* monoclinic Al₅CuCo₂ (space group Pm, monoclinic): DFT (r2SCAN) EPC constant λ 0.204, electronic mean free path ℓ at room temperature 11.90 nm
* cubic RuMoTi₂ (space group Fm-3m, cubic): hybrid DFT (HSE06) calculated electronic band gap 0.00 eV
* rhombohedral lunar caustic (space group R-3c, rhombohedral): hybrid DFT (HSE06) calculated electronic band gap 3.13 eV
* AsP (space group P-3m1), at 2 GPa: r2SCAN+D4 atomic volume 21.0 Å³/atom
* triclinic CdZn₃Mg₂S₂Se₄ (space group P1, triclinic), -4.5% (100) biaxial strain: PET-OMat-S (machine-learned potential) lowest zone-center optical phonon frequency (negative if imaginary) 47.00 cm^-1
* Ca3WO6 (space group P21/c), +0.75% shear strain between [100] and [010]: DD-r2SCANH calculated smallest direct gap 5.905 eV
* B19 TiPd (space group Pmma), +1.2% biaxial strain in the (100) plane: PET-MAD-S 1.6 (machine-learned potential) lowest zone-center optical phonon frequency (negative if imaginary) 77.70 cm^-1
* orthorhombic AlGaNP (space group P222₁, orthorhombic): PET-OMAD-S (machine-learned potential) G_Hill 63.36 GPa, Hill-averaged Young's modulus 161.1 GPa, Hill-averaged Poisson ratio 0.271, HV (empirical estimate) 9.568 GPa, isotropic aggregate VP 7.193 km/s, speed of sound (shear waves, polycrystal) 4.030 km/s
* tetragonal InAg₂Au (space group I-4m2, tetragonal): DFT (PBEsol) mean ρ0 × λ over crystal directions 8.736 10⁻¹⁶ Ω m², in-plane ρλ product 9.229 10⁻¹⁶ Ω m², ρλ product along [001] 7.893 10⁻¹⁶ Ω m², Hill-averaged Poisson ratio 0.398, isotropic aggregate VP 3.489 km/s, speed of sound (shear waves, polycrystal) 1.435 km/s
* tetragonal IrRu₂Sc₃ (space group P4/mmm, tetragonal): DFT (PBEsol) C33 277.7 GPa, C44 60.35 GPa, unscreened plasma frequency along c 6.431 eV, mean ρ0 × λ over crystal directions 8.246 10⁻¹⁶ Ω m², in-plane ρλ product 7.963 10⁻¹⁶ Ω m², ρλ product along [001] 8.879 10⁻¹⁶ Ω m²
* orthorhombic HfSc₂N₃ (space group Immm, orthorhombic): hybrid DFT (HSE06) ΘD (elastic) 729.4 K
* tetragonal ordered GaAs₀.₂₅P₀.₂₅Sb₀.₅ (space group I-4, tetragonal): PET-OMAD-S (machine-learned potential) lowest zone-center optical phonon frequency (negative if imaginary) 67.28 cm^-1
* monoclinic CsCl₂ (space group C2/m, monoclinic), in the unit cell of CsBr₂: DFT (r2SCAN) lowest zone-center optical phonon frequency (negative if imaginary) 22.28 cm^-1
* hexagonal Al₃Zn₂NiY₃ (space group P-62m, hexagonal): vdW-DF-cx N(E) within ~0.2 eV of EF 0.672 states/eV per atom
* Hf2TaW2N5 (space group P3m1): r2SCAN+SOC N(E) within ~0.2 eV of EF 0.310 states/eV per atom
* AuCN (space group R3m): PBEsol+D3(BJ) (remark: doubtful: it relaxed to a cell whose proportions differ from the given one's by over 8%; without LO-TO splitting) highest Γ-point phonon frequency 2231 cm^-1 [experiment: AuCN (P6mm): highest zone-centre phonon 2236 cm⁻¹ (powder, infrared spectroscopy)]